Computed values

crystal; space group; system; lab value; functional; remark; result
CrNbO4; Cmmm; -; CrNbO4 (alloy, P42/mnm): shear modulus 100 GPa, Young's modulus 253 GPa; PET-OMat-S (machine-learned potential); -; "shear modulus (VRH average) 82.11 GPa; Young's modulus (Voigt–Reuss–Hill average) 216.1 GPa; Poisson's ratio (Hill) 0.316; vL (polycrystal) 7.756 km s⁻¹; shear sound speed (polycrystalline) 4.022 km s⁻¹; Debye temperature from elastic constants 595.7 K"
Ga2Al2PAs3; No. 160; -; -; PBE; -; "cell length a 4.014 Å; unit-cell edge length c 39.36 Å; density 4.074 g/cm^3; ⟨dNN⟩ 2.442 Å"
Sr2ZrSnO6; P4/mmm; -; -; PBE; -; bulk elastic modulus 148 GPa
MnO2; P42nm; +1% biaxial strain in the (001) plane; -; PBE; -; out-of-plane strain ε⊥ for the (001) orientation -0.733 %
TiOS; No. 65; -; -; PBEsol; -; calculated bandgap energy 0.00 eV
stannite Cu2MnSnSe4; I-42m; -; a = 5.744 Å (tetragonal), density 5.42 g/cm³ (tetragonal, experimental density); PBEsol; -; "cell length a 5.699 Å; unit-cell edge length c 11.29 Å; density 5.586 g/cm^3; ⟨dNN⟩ 2.426 Å"
SnSiO4; No. 65; -; -; PBEsol; -; average volume per atom 10.0 Å^3/atom
Hf4CN3; No. 221; lattice parameters set to Nb4CN3 values; -; PBEsol; -; electronic DOS in a window of about ±0.2 eV centered on the Fermi energy 0.244 states/eV per atom
AlBN2; P3m1; +1.5% shear strain between [1-100] and [11-20]; -; GW (G₀W₀@PBE); -; calculated bandgap energy 5.61 eV
Sr2PdO3 (strontium palladium oxide); No. 71; -1.5% (100) biaxial strain; -; r²SCAN; -; "elastic strain energy 7.180 meV per atom; ⟨σ∥⟩ (tension positive) -4.961 GPa"
CaSn2ZnO4 (calcium tin zinc oxide); No. 107; -; -; PBE+D3; -; direction-averaged hole mass mh (harmonic mean) 1.658 m_0
W2Se3S; -; nanosheet; -; r²SCAN; doubtful; CBM depth below vacuum 3.93 eV
GdBiV2O8; I-4m2; -; GdBiV2O8 (alloy, I41/amd): band gap 2.6 eV (diffuse reflectance); HSE06; -; calculated bandgap energy 4.14 eV
SnSi9 (tin silicide); No. 82; lattice parameters set to GeSi9 values; -; PBEsol; doubtful; electron effective mass 0.25 m_0
B2 AuMg; Pm-3m; +2.4% uniaxial strain along [001]; unstrained AuMg (Pm-3m): volume 17.48 Å³/atom (diffraction); PBE; -; average volume per atom 18.1 Å^3/atom
alpha-CsCl; Pm-3m; -0.75% biaxial strain in the (111) plane; unstrained CsCl (Pm-3m): volume 35.04 Å³/atom (diffraction); r²SCAN; -; average volume per atom 35.1 Å^3/atom
GeSi3O8; Pmmm; +1.5% shear strain between [001] and [100]; -; HSE06@PBE; -; calculated bandgap energy 5.97 eV
FeCoMnNi intermetallic; No. 47; +2% uniaxial strain parallel to [100]; -; LDA; -; "electronic DOS in a window of about ±0.2 eV centered on the Fermi energy 1.520 states/eV per atom; average electron speed at the Fermi level 2.343 10⁵ m/s; DOS spin polarization near EF 38.43 %; maximum spin magnetic moment on a single atom 1.636 Bohr magnetons"
MnCoPdNi intermetallic; No. 25; +4.5% (001) biaxial strain; -; r²SCAN; -; "electronic DOS in a window of about ±0.2 eV centered on the Fermi energy 0.487 states/eV per atom; average electron speed at the Fermi level 4.859 10⁵ m/s; DOS spin polarization near EF -40.94 %; maximum spin magnetic moment on a single atom 3.815 Bohr magnetons"
CaLaV2O6 (calcium lanthanum vanadium oxide); No. 4; -; -; PBE+U; -; maximum spin magnetic moment on a single atom 1.620 Bohr magnetons
CoNiGeSi; P21; +1.5% biaxial strain in the (010) plane; -; PBE; -; electronic DOS in a window of about ±0.2 eV centered on the Fermi energy 0.455 states/eV per atom
CoNiSi4 (cobalt nickel silicide); No. 123; +0.75% uniaxial strain parallel to [100]; -; SevenNet-0 (machine-learned potential); -; "elastic strain energy 0.149 meV per atom; applied uniaxial stress (σ > 0 for tension) 0.494 GPa"
MnCuF4 (manganese copper fluoride); No. 65; -; -; RPBE; -; "electronic DOS in a window of about ±0.2 eV centered on the Fermi energy 0.448 states/eV per atom; DOS spin polarization near EF 100 %; maximum spin magnetic moment on a single atom 3.708 Bohr magnetons"
CoNi2 intermetallic; No. 225; -; -; PBEsol; -; average volume per atom 12.4 Å^3/atom